First-principles data

Compound & Symmetry & Method & Cell parameter a [Å] & b [Å] & Unit-cell edge length c [Å] & observed \\
\hline
Ba$_5$In$_4$Te$_4$S$_7$ & Imm2 & HSE & 4.396 & 39.463 & 7.434 & a = 4.376, b = 39.11, c = 7.345 Å (293 K, diffraction, on the paper's own axes) \\